Computed values

KCuPtS₃ (space group C2/m) by HSE06 => theoretical band gap Eg 1.8 eV
In₆AsP₅ (space group C222) by G0W0@r2SCAN (with r2SCAN's spin-orbit coupling added) => theoretical minimum direct band gap (G0W0+SOC) 1.20 eV, theoretical ΔEg (direct minus fundamental, SOC-corrected G0W0) 0.00 eV
CuMg₂AlTe₄ (space group I4̄) by HSE06+D3 => theoretical lowest direct bandgap 2.73 eV, theoretical E_gap with SO coupling 2.50 eV, theoretical density 4.64 g cm⁻³, formation energy with respect to competing phases 51 meV/atom
W₈Mo₅Te₂₆ (space group Ama2) by r2SCAN+rVV10 => net spin moment 0.0 Bohr magnetons per atom
Cu₂Al₂Si₅Se₆S₄ (space group C2) by HSE06 => theoretical lowest direct bandgap 2.35 eV, theoretical E_gap with SO coupling 2.33 eV
CaInP₁₂ON₂₁ (space group P2₁/m) by r2SCAN+rVV10 => shear modulus of elasticity 107 GPa, E 265 GPa
(101)-oriented K₂Ca(HF₂)₄ surface (space group P4/nnc) by r²SCAN (remark: perhaps lowered by a distortion) => surface energy per unit area 0.3 J/m^2
(110)-oriented Bi₂PtO₄ surface (space group P4/ncc) by r²SCAN => work function 2.2 eV
(112̄1)-oriented RhSn surface (space group P6/mmm) by r²SCAN => work function 4.5 eV
aluminum nitride (AlN) (space group Fm3̄m) by HSE06 => theoretical lowest direct bandgap 7.26 eV; vs measured: AlN (F-43m): smallest direct gap 5.93 eV (film, spectroscopic ellipsometry)
NiAl2GeO6 (space group P-3m1), (10-12) surface by r2SCAN+U => surface energy per unit area 1.3 J/m^2
GeSi2O6 (space group C2/c), (11-1) surface by r2SCAN+rVV10 => surface energy per unit area 0.8 J/m^2
Ce₂ZrN₃ (space group P3̄m1) by r²SCAN (remark: the magnetic order is undecided) => net spin moment 0.0 Bohr magnetons per atom
ScHf₄TaO₁₂ (space group P2₁2₁2) by HSE06 => enthalpy of formation -3.5 eV/atom
(011)-oriented Ba₃SnSi₃Se surface (space group Pnma) by r2SCAN+rVV10 => surface energy per unit area 0.6 J/m^2
Zr₇N₈ (space group P3̄m1) by r²SCAN => V/N 13 Å^3/atom
Hf10Ta2Be4HgSi8Te4 (space group Cmmm) by r2SCAN+rVV10 => V/N 19 Å^3/atom
KLaTeSe (space group R3m) by r2SCAN+rVV10 => theoretical density 4.57 g cm⁻³, formation energy with respect to competing phases 11 meV/atom, cohesive energy 4.50 eV/atom
Ti2TaC2N (space group P-3m1) by r²SCAN => B0 296 GPa
Ba₃CuV₄(PO₄)₈ (space group P1) by r2SCAN+U => B0 63 GPa
Sc₃CuZn₂N (space group Fd3̄m), neutral missing N atom by r²SCAN => energy to create a vacancy of the most electronegative constituent 4.17 eV, vacancy-induced change in total magnetic moment 0.00 μ_B
Ta2O5 (space group I41/amd) by an optimally tuned hybrid (PBE-based) => tuned short-range Fock exchange fraction α 24.7 %, Wannier function spread (tuning orbital) 1.18 Å²
Sn₇Ge₁₅IrO₄₄(PO₄) (space group P1) by r2SCANh => theoretical band gap Eg 1.8 eV
CsRbAgNbS4 (space group C2/c) by r2SCAN+rVV10 => DOS effective mass of electrons mde 5.33 mₑ, m*_DOS,h 4.25 mₑ, closest approach in energy of the next band to the lowest conduction band in the vicinity of the CBM 0.01 eV, m*e along the lightest axis 2.33 mₑ, effective electron mass mn* in the direction of largest mass 12.57 mₑ, energy separation between the CBM and the opposite-spin conduction band edge 0.00 eV